DFT results

At the r²SCAN+U+rVV10 level, tetragonal Ca2Mn2AsCl5 in P-4m2, No. 115 shows a volume of 26.7 Å^3/atom.
At the r2SCAN level, cubic ScRh2Al in Fm-3m, No. 225 shows a volume of 14.8 Å^3/atom.
At the r2SCAN level, Fe2SiB2 in I4/mmm shows a volume of 8.6 Å^3/atom.
At the PBE level, monoclinic Sr2MgMoO6 in C2/m, No. 12 shows a volume of 12.6 Å^3/atom. Measurements on Sr2MgMoO6 (P-1) find a volume of 12.29 Å³/atom (diffraction).
According to r²SCAN+rVV10, monoclinic CsGaSnTe4 in C2/c, No. 15 has a volume of 44.0 Å^3/atom.
According to r2SCAN, cubic Mn2RuPd in Fm-3m, No. 225 has a volume of 14.2 Å^3/atom.
According to HSE06, rhombohedral NaLaTi2O6 in R32, No. 155 has a volume of 11.4 Å^3/atom.
According to r2SCAN, Y6NiAl2 in Fm-3m has a volume of 27.6 Å^3/atom.
According to r²SCAN+U, rhombohedral GaCrO2 in R-3m, No. 166 has a volume of 11.2 Å^3/atom.
According to r2SCAN, tetragonal Mn6FeCo3 in P4/nmm, No. 129 has a volume of 12.7 Å^3/atom.
At the r2SCAN level, tetragonal Mn2FePd6Zn in I-4m2, No. 119 shows a volume of 14.5 Å^3/atom.
At the PBE level, hexagonal NaSnAs in P6_3mc, No. 186 shows a volume of 28.2 Å^3/atom.
At the HSE06 level, rhombohedral Ba3Ho2O6 in R-3c, No. 167 shows a volume of 17.7 Å^3/atom.
According to r²SCAN+rVV10, hexagonal BaHfBr6 in P6_3/m, No. 176 has a volume of 35.0 Å^3/atom.
At the r2SCAN level, orthorhombic Er3Ni2Ga2Si2 in Amm2, No. 38 shows a volume of 17.4 Å^3/atom.
According to r²SCAN+U+rVV10, Co3V2O8 in Cmce has a volume of 10.9 Å^3/atom. In the lab, it shows a volume of 11.07 Å³/atom (diffraction).